DFT results

compound & symmetry & theory & bulk modulus B0 [GPa] & expt. \\
\hline
LiCd7 & Fm-3m & r²SCAN & 48 & - \\
Ca10Sb4O3 & I4/mmm & r²SCAN+rVV10 & 57 & - \\
CuS2 & Pnnm & r²SCAN & 87 & CuS2 (Pa-3): bulk modulus 99 GPa (powder, synchrotron X-ray diffraction in a diamond anvil cell to 29.6 GPa) \\
Zr2RuGa3 & Cm & r²SCAN & 129 & - \\